How well do first-principles methods describe C16H22N8O (C2)?

Volume. Calculations give 9.09 Å³/atom with r2SCAN+rVV10. Measurements give 9.67 Å³/atom (120 K, diffraction).